DFT results

Crystal	Symmetry	expt.	Method	Remark	Formation energy from the elements [eV/atom]
B1 hafnium nitride	-	formation enthalpy -369.3 kJ/mol (298 K)	r2SCAN	-	-1.9
barium copper sulfur fluoride (BaCuSF)	P4/nmm, tetragonal	-	PBEsol	-	-2.1
ScIrSi$_3$ (scandium iridium silicide)	I4mm, tetragonal	-	PBE	-	-0.6
intermetallic LiAg$_7$	Fm$\bar{3}$m, cubic	-	PBE	-	-0.1
KAlGe	P4/nmm	-	WC	-	-0.3
osmium diselenide (OsSe$_2$)	P4$_2$/mnm, tetragonal	OsSe2 (Pa-3): formation enthalpy -120.1 kJ/mol (298.15 K)	r2SCAN	doubtful: it includes the strain energy of another functional's geometry	-0.1
intermetallic CoNiSn$_2$	P4/mmm, tetragonal	-	LDA	-	0.0
NbAlC (niobium aluminum carbide)	P4/nmm, tetragonal	-	r2SCAN	-	-0.3
intermetallic Ta$_2$Be	I4/mcm, tetragonal	-	MACE-MPA-0 (machine-learned potential)	-	-0.2
intermetallic Hf$_2$CuAl	Fm$\bar{3}$m, cubic	-	PET-MAD-S 1.6 (machine-learned potential)	-	-0.2
nickel carbide (Ni$_3$C)	P6$_3$22, hexagonal	Ni3C (R-3c): formation enthalpy 9 kcal/mol (298 K, approximate)	PBEsol	-	0.0
palladium sulfide (PdS)	P4$_2$/mmc, tetragonal	PdS (P42/m): formation enthalpy -75 kJ/mol (298 K, thermochemical tables)	PBEsol	-	-0.4
intermetallic MgPd$_3$	I4/mmm, tetragonal	-	r2SCAN	-	-0.5
intermetallic ZnCu	Pmma, orthorhombic	ZnCu (Pm-3m): formation enthalpy -23 kJ/mol	SevenNet-0 (machine-learned potential)	-	-0.1
In$_2$AlN$_3$ (indium aluminum nitride)	P$\bar{3}$m1, trigonal	-	LDA	-	-0.4
HfTiN2	P-6m2	-	r2SCAN	-	-1.8
Ti2VC3	I4/mmm	-	PET-MAD-S 1.6 (machine-learned potential)	-	-0.9
BeCuS$_2$ (beryllium copper sulfide)	P$\bar{4}$m2, tetragonal	-	r2SCAN	-	-0.7
Ag$_2$AlInTe$_4$ (silver aluminum indium telluride)	I$\bar{4}$, tetragonal	-	LDA	-	-0.2
VTiNbN$_3$ (vanadium titanium niobium nitride)	I4mm, tetragonal	-	MACE-MPA-0 (machine-learned potential)	-	-1.3
TaNbP$_2$ (tantalum niobium phosphide)	P4/mmm, tetragonal	-	PBEsol	-	-0.6
intermetallic InSn$_3$	I4/mmm, tetragonal	-	r2SCAN	-	0.2
AgGaSn	R3m	-	r2SCAN	-	0.2
magnesium germanium nitride (MgGeN$_2$)	R3m, rhombohedral	-	PBE	-	-0.4